Simulation summary

Within DFT-HSE06, O4 Sn1 Ti1 (#65) is found to have a V/N of 11.2 A^3/atom.

Within r2SCAN+rVV10, palmierite-type Sr3V2O8 is found to have a V/N of 13.8 A^3/atom. When Sr3V2O8 (R-3m) is measured, the volume is 14.10 Å³/atom (diffraction).